Task: estimate the HSE06 result for Sc6As2PSb3 [C2/m].
Answer: average volume per atom 22.4 Å3/atom

Task: estimate the PET-OMat-S (machine-learned potential) result for NaLiCaBr<sub>4</sub> [Cm].
Answer: average volume per atom 30.6 Å3/atom

Task: estimate the HSE06 result for LiCu<sub>4</sub>Zn<sub>4</sub> [I4/mmm].
Answer: average volume per atom 13.1 Å3/atom

Q: What does r2SCAN+D3(BJ) give for copper (Cu) [R-3m]?
A: The average volume per atom is 11.2 Å3/atom.
When Cu (Fm-3m) is measured, the volume is 11.81 Å³/atom (diffraction).

Task: estimate the SevenNet-l3i5+D3(BJ) (machine-learned potential) result for CsRbBr<sub>2</sub>F<sub>2</sub> [I4mm].
Answer: average volume per atom 29.3 Å3/atom

Q: What does MACE-MPA-0 (machine-learned potential) give for Zr3Fe2CoGa3 [P-6]?
A: The average volume per atom is 15.7 Å3/atom.

Task: estimate the PBEsol result for Fe<sub>2</sub>Ge [I4/mmm].
Answer: average volume per atom 12.0 Å3/atom

Task: estimate the HISS result for Pd<sub>2</sub>Bi [Cmc2<sub>1</sub>].
Answer: average volume per atom 18.6 Å3/atom

Q: What does SevenNet-0 (machine-learned potential) give for Fe8Co [I4/mmm]?
A: The average volume per atom is 11.3 Å3/atom.

Task: estimate the SevenNet-0 (machine-learned potential) result for Sr2CaMgCl8 [Immm].
Answer: average volume per atom 29.9 Å3/atom

Q: What does PET-OMat-S (machine-learned potential) give for PtPdV<sub>6</sub>Si<sub>3</sub>Ge [Pm]?
A: The average volume per atom is 13.8 Å3/atom.

Task: estimate the PET-OMat-S (machine-learned potential) result for Mg3ZnSe4 [I-42m].
Answer: average volume per atom 26.1 Å3/atom

Q: What does SevenNet-0 (machine-learned potential) give for LaCaAu2Ga2 [C2/m]?
A: The average volume per atom is 23.3 Å3/atom.

Task: estimate the MACE-MPA-0 (machine-learned potential) result for Nb5Mo4Al [P4/mmm].
Answer: average volume per atom 16.9 Å3/atom

Q: What does PBEsol give for NbMoN [P3m1]?
A: The average volume per atom is 12.7 Å3/atom.

Q: What does PBEsol give for SnGe3 [R3m]?
A: The average volume per atom is 25.8 Å3/atom.

Task: estimate the rVV10 result for MoSn<sub>4</sub>S<sub>10</sub> [C2/m].
Answer: average volume per atom 22.9 Å3/atom

Task: estimate the r²SCAN result for MgCu<sub>2</sub>SiS<sub>2</sub>Se<sub>2</sub> [Fmm2].
Answer: average volume per atom 20.1 Å3/atom

Q: What does PET-OMat-S (machine-learned potential) give for V<sub>5</sub>CuSi<sub>2</sub> [P-4m2]?
A: The average volume per atom is 12.9 Å3/atom.

Q: What does PET-MAD-S 1.6 (machine-learned potential) give for LaRu<sub>2</sub>Al<sub>2</sub>B [P4/mmm]?
A: The average volume per atom is 16.8 Å3/atom.
In experiments on it, the volume is 16.73 Å³/atom (295 K, diffraction).

Task: estimate the MACE-MPA-0 (machine-learned potential) result for MgLaSi<sub>2</sub> [I4<sub>1</sub>/amd].
Answer: average volume per atom 21.4 Å3/atom

Q: What does PBEsol give for TaIrZn<sub>2</sub> [F-43m]?
A: The average volume per atom is 14.6 Å3/atom.

Task: estimate the PBEsol result for RbAuTe [P6<sub>3</sub>/mmc].
Answer: average volume per atom 32.9 Å3/atom
Measurements on it find a volume of 32.81 Å³/atom (diffraction).

Task: estimate the PBEsol result for Sc<sub>3</sub>CuZn<sub>3</sub>Si<sub>2</sub> [P-62m].
Answer: average volume per atom 15.8 Å3/atom

Task: estimate the MACE-MPA-0 (machine-learned potential) result for Mg<sub>4</sub>Pd<sub>5</sub>Bi [P4/mmm].
Answer: average volume per atom 17.3 Å3/atom

Q: What does r²SCAN give for Pb<sub>3</sub>Hg<sub>3</sub>SeTe<sub>5</sub> [Cm]?
A: The average volume per atom is 36.1 Å3/atom.

Task: estimate the PET-OMAD-S (machine-learned potential) result for Sr<sub>2</sub>PtSn<sub>6</sub> [P-3m1].
Answer: average volume per atom 26.2 Å3/atom

Task: estimate the r2SCAN+D4 result for AlSiS3 [P-31m].
Answer: average volume per atom 19.0 Å3/atom

Task: estimate the HSE06 result for Ca<sub>2</sub>V<sub>3</sub>O<sub>8</sub> [C2/m].
Answer: average volume per atom 12.0 Å3/atom

Q: What does PBEsol give for Gd3Ni3AlGa2 [Amm2]?
A: The average volume per atom is 17.5 Å3/atom.

Task: estimate the HSE06 result for Cd4MgS3TeSe [Cm].
Answer: average volume per atom 27.5 Å3/atom

Task: estimate the r2SCAN+rVV10+SOC result for Hf<sub>2</sub>Ti<sub>2</sub>N [Cmmm].
Answer: average volume per atom 16.4 Å3/atom